compound & symmetry & system & method & remark & result & lab value \\
\hline
double perovskite cesium sodium iron chloride & - & - & vdW-DF2 & in its own antiferromagnetic order & net magnetic moment μ 0.00 Bohr magnetons per atom & - \\
chalcopyrite silver gallium telluride & - & - & HSEsol & - & calculated smallest valence-to-conduction band separation at the same k-point 1.21 eV & band gap = 1.32 eV (chalcopyrite, 300 K) \\
cubic Laves phase lanthanum dialuminide & Fd-3m & - & PBE0 & - & bulk modulus B_0 71 GPa & bulk modulus = 69 GPa \\
CdCl2-type NiCl2 & R-3m & - & vdW-DF2 & - & formation energy from the elements -0.92 eV per atom & formation enthalpy = -75.5 kcal/mol (298 K) \\
C40 vanadium disilicide & P6422 & - & optB86b-vdW & - & formation energy from the elements -0.47 eV per atom & formation enthalpy = -30 kcal/mol (298 K) \\
cubic niobium stannide & - & - & PBE0 & - & cell volume per atom 18.4 Å³/atom & volume = 18.33 Å³/atom (diffraction) \\
uranium ruthenium silicide (URu2Si2) & I4/mmm & - & r2SCAN, corrected for spin-orbit coupling & - & formation energy from the elements -0.84 eV per atom & - \\
intermetallic Nb3Ir & Pm-3n & - & B3LYP & - & formation energy from the elements -0.57 eV per atom & - \\
NaCl-type lithium hydride & - & - & vdW-DF3-opt2 & - & lattice parameter a 3.991 Å & a = 4.083 Å (rock-salt, 298 K, natural lithium, x-ray diffraction) \\
rock-salt strontium sulphide & Fm-3m & - & optB86b-vdW & without LO-TO splitting & highest Γ-point phonon frequency 188 1/cm & zone-centre TO phonon = 194 cm⁻¹ (NaCl type) \\
LuMnO3 & P63cm & - & HSEsol & - & net magnetic moment μ 0.27 Bohr magnetons per atom & - \\
VNa3B6O13 & P212121 & - & PBE & it relaxed far from the starting structure & formation energy from the elements -2.37 eV per atom & - \\
h-terbium indate & - & geometry optimized with r2SCAN & LAK & 4f levels left out & calculated smallest valence-to-conduction band separation at the same k-point 2.95 eV & - \\
m-zirconium oxide & - & - & B3LYP & - & second-order elastic constant C33 306 GPa; second-order elastic constant C44 78.3 GPa; second-order elastic constant C66 120 GPa & - \\
disilicon dinitride oxide & Cmc21 & - & revPBE+D3 & - & formation energy from the elements -1.60 eV per atom & formation enthalpy = -925 kJ/mol, or -1.917 eV/atom (sinoite, 298.15 K) \\
orthorhombic copper(II) telluride & - & - & rev-vdW-DF2 & - & longitudinal acoustic velocity (v_L) 2.79 km s⁻¹; S-wave velocity V_S 1.56 km s⁻¹; Debye temperature θ_D 179 K & - \\
CsCl-type RhHo & - & - & MACE-MPA-0 (a learned potential that was trained on PBE), at its own relaxed structure and not DFT's & - & cell volume per atom 19.8 Å³/atom & volume = 19.26 Å³/atom (diffraction) \\
zinc molybdate & P-1 & - & HSEsol & of the electrons alone, at long wavelengths & refractive index 1.83; birefringence Δn 0.0521 & - \\
chalcostibite copper antimony disulfide & - & - & r2SCAN-L & - & lattice parameter a 6.098 Å; cell length b 3.800 Å; c 14.660 Å & a = 6.021, b = 3.802, c = 14.501 Å (orthorhombic chalcostibite, powder XRD, on the paper's own axes) \\
CuSe3Br & Pmna & - & r2SCAN+D4, Reuss's bound, as under hydrostatic pressure & - & bulk modulus B_0 17 GPa & - \\
rhombohedral antimony triiodide & R-3 & based on the r²SCAN-rVV10 crystal structure & CAM-B3LYP & - & calculated smallest valence-to-conduction band separation at the same k-point 4.96 eV & band gap = 2.3 eV \\
fluorite-type mercury(II) fluoride & - & - & HSE06, corrected for spin-orbit coupling & - & calculated band gap E_g 2.48 eV & - \\
Pb2VO2(SeO3)2Cl & P21 & - & B3LYP & - & cell volume per atom 17.2 Å³/atom & volume = 15.75 Å³/atom (293 K, diffraction) \\
cesium tetrachlorocuprate(II) & Pnma & - & rev-vdW-DF2 & - & formation energy from the elements -1.55 eV per atom & - \\